{"formula": "potassium uranium bromide K2UBr5", "sg": "Pnma, #62", "xc": "r2SCAN+U", "bulk modulus B_0 [GPa]": 18}
{"formula": "W3Pt11", "sg": "Amm2", "xc": "r2SCAN", "bulk modulus B_0 [GPa]": 299}
{"formula": "ZrWAl6", "sg": "P4/mmm", "xc": "r2SCAN", "bulk modulus B_0 [GPa]": 132}
{"formula": "Mn2FeIr", "sg": "I-4m2", "xc": "r2SCAN", "bulk modulus B_0 [GPa]": 157}
{"formula": "Mg4FeO5", "sg": "P-1", "xc": "r2SCAN+U", "bulk modulus B_0 [GPa]": 168, "observed": "Mg0.8Fe0.2O (alloy, cubic B1 (rocksalt), high-spin, Fm-3m): bulk modulus = 158 GPa (300 K, synchrotron powder XRD in diamond-anvil cell)"}
{"formula": "intermetallic V3NiPt4", "sg": "Pmmm, #47", "xc": "r2SCAN", "bulk modulus B_0 [GPa]": 217}
{"formula": "Ru6Sc2BC", "sg": "Fm-3m, #225", "xc": "r2SCAN", "bulk modulus B_0 [GPa]": 236}
{"formula": "silver manganese oxide AgMnO2", "sg": "Cmcm, #63", "xc": "r2SCAN+U", "bulk modulus B_0 [GPa]": 123}
{"formula": "C14 Ir2Mg", "xc": "r2SCAN", "bulk modulus B_0 [GPa]": 217}
{"formula": "intermetallic HfCoIrGa", "sg": "F-43m, #216", "xc": "r2SCAN", "bulk modulus B_0 [GPa]": 199}
{"formula": "scandium copper silicide Sc3Cu2Si4", "sg": "C2/m, #12", "xc": "r2SCAN", "bulk modulus B_0 [GPa]": 116}
{"formula": "intermetallic Ca6Au5Bi", "sg": "Cmmm, #65", "xc": "r2SCAN", "bulk modulus B_0 [GPa]": 51}
{"formula": "intermetallic Sr8ZnAl2", "sg": "C2/m, #12", "xc": "r2SCAN", "bulk modulus B_0 [GPa]": 18}
{"formula": "nickel tin arsenide Ni6SnAs", "sg": "P4/mmm, #123", "xc": "r2SCAN", "bulk modulus B_0 [GPa]": 196}
{"formula": "strontium gallium ruthenium oxide Sr4GaRuO8", "sg": "Cmmm, #65", "xc": "r2SCAN", "bulk modulus B_0 [GPa]": 129}
{"formula": "magnesium cobalt silicide MgCo4Si6", "sg": "I-42m, #121", "xc": "r2SCAN", "bulk modulus B_0 [GPa]": 167}
{"formula": "Al2Cu2TeS3", "sg": "C2, #5", "xc": "r2SCAN", "bulk modulus B_0 [GPa]": 77}
{"formula": "intermetallic Ca4CuGa3", "sg": "Pmm2, #25", "xc": "r2SCAN", "bulk modulus B_0 [GPa]": 38}
{"formula": "intermetallic Nb4Al", "sg": "Fmmm, #69", "xc": "r2SCAN", "bulk modulus B_0 [GPa]": 165}
{"formula": "HgAl2S4", "sg": "I-4", "xc": "r2SCAN", "bulk modulus B_0 [GPa]": 44}
{"formula": "intermetallic Hf3Mn2Fe7", "sg": "R-3m, #166", "xc": "r2SCAN", "bulk modulus B_0 [GPa]": 133}
{"formula": "yttrium palladium platinum germanide YPdPt2Ge2", "sg": "P-3m1, #164", "xc": "r2SCAN", "bulk modulus B_0 [GPa]": 142}
{"formula": "Ca5Mg4Al", "sg": "P4/mmm", "xc": "r2SCAN", "bulk modulus B_0 [GPa]": 29}
{"formula": "Cd(H2PO3)2·H2O", "sg": "P-1", "xc": "r2SCAN+rVV10", "bulk modulus B_0 [GPa]": 37}
{"formula": "Pb2Zn3P2O14Te2", "sg": "P21/c, #14", "xc": "r2SCAN", "bulk modulus B_0 [GPa]": 68}
{"formula": "C11H9NO2", "sg": "P-1, #2", "xc": "r2SCAN+rVV10", "bulk modulus B_0 [GPa]": 14}
{"formula": "scandium chromium cobalt antimonide ScCrCo2Sb2", "sg": "Pmn21, #31", "xc": "r2SCAN", "bulk modulus B_0 [GPa]": 97}
{"formula": "lanthanum monosilicide", "sg": "Cmcm, #63", "xc": "r2SCAN", "bulk modulus B_0 [GPa]": 66}
{"formula": "intermetallic Ca4Mg3Ir2", "sg": "C2/m, #12", "xc": "r2SCAN", "bulk modulus B_0 [GPa]": 36}
{"formula": "OsC6N4H8Cl4", "sg": "P-1, #2", "xc": "r2SCAN+rVV10", "bulk modulus B_0 [GPa]": 16}
{"formula": "barium iron titanium oxide Ba3Fe2TiO9", "sg": "P-3m1, #164", "xc": "r2SCAN+U", "bulk modulus B_0 [GPa]": 138}
{"formula": "intermetallic BaAgSn", "sg": "Imm2, #44", "xc": "r2SCAN", "bulk modulus B_0 [GPa]": 41}